Computed values

1. tetragonal SnPb3O4 (tin lead oxide) in I4mm, No. 107: HSE06 D_calc 7.940 g cm⁻³, mean nearest-neighbour (NN) spacing 2.239 Å, cell parameter a 5.555 Å, c 10.90 Å, ⟨d⟩ from the Sn site to its 4 NNs 2.189 Å
2. orthorhombic Ti2AuB2 (titanium gold boride) in Cmmm, No. 65: r2SCAN average volume per atom 11.8 Å³ per atom
3. white P in P-1: r2SCAN+D3(BJ)-ATM average volume per atom 26.2 Å³ per atom; vs experiment: volume 26.47 Å³/atom (158 K, diffraction)
4. trigonal Zr3S2Se4 in P-3m1, No. 164: rVV10 average volume per atom 25.0 Å³ per atom
5. hexagonal ZrMgSi (zirconium magnesium silicide) in P-6m2, No. 187: r2SCAN in-plane ρλ product 39.10 10⁻¹⁶ Ω m², ρ0 × λ (∥ c) 21.24 10⁻¹⁶ Ω m²
6. orthorhombic Nb4C3N in Cmmm, No. 65, lattice fixed to that of Hf4C3N: HSE03+SOC computed bandgap 0.00 eV
7. KCO3 in R-3c: TM heat of formation -1.37 eV per atom
8. trigonal Mg3Mn2HgTe6 (magnesium manganese mercury telluride) in P3m1, No. 156: PBEsol (remark: not the ground state) min. optical phonon freq. at Γ (imag. as negative) 16.83 cm^-1
9. trigonal Si3C in P3m1, No. 156, at a pressure of 10 GPa: PBEsol in-plane ρλ product 10.22 10⁻¹⁶ Ω m², ρ0 × λ (∥ c) 15.29 10⁻¹⁶ Ω m²
10. trigonal Hf2TiSe3Te3 in P3m1, No. 156, uniaxially strained by +1.5% along [11-20]: rVV10 density of electronic states g(E) within roughly 0.2 eV on either side of the Fermi level 0.295 states/eV per atom, strain energy per atom 1.477 meV/atom, σ_uniaxial (tensile > 0) 1.166 GPa
11. RhCo4 in I4/m: r2SCAN net spin moment 1.71 μ_B/atom
12. tetragonal ScHf2Ir3 intermetallic in P4/mmm, No. 123: PBEsol bulk modulus B 201 GPa
13. trigonal MgCd2Zn5S8 (magnesium cadmium zinc sulfide) in P3m1, No. 156: SCAN0 computed minimum vertical band gap 3.770 eV
14. monoclinic InAl3N3As in Pm, No. 6: r2SCAN density of electronic states g(E) within roughly 0.2 eV on either side of the Fermi level 0.050 states/eV per atom
15. orthorhombic Nb5Mo intermetallic in Cmmm, No. 65, uniaxially strained by -1.2% along [010]: PBEsol density of electronic states g(E) within roughly 0.2 eV on either side of the Fermi level 1.222 states/eV per atom, strain energy per atom 0.485 meV/atom, σ_uniaxial (tensile > 0) -0.599 GPa
16. monoclinic Cs3BS2O in Pm, No. 6: r2SCAN+D3(BJ) heat of formation -1.53 eV per atom